{"formula": "BaHo2Te4", "sg": "Pnma", "experiment": "volume = 34.70 Å³/atom (diffraction)", "xc": "r2SCAN+rVV10", "atomic volume [Å^3/atom]": 35}
{"formula": "Gd₁₂Al₁₆Hf₃O₄₈", "sg": "R3̄", "xc": "r2SCAN", "crystallographic density Dx [g/cm3]": 6.44, "decomposition energy ΔEd (compound minus competing phases) [meV per atom]": 45, "cohesive energy Ec [eV atom⁻¹]": 6.83}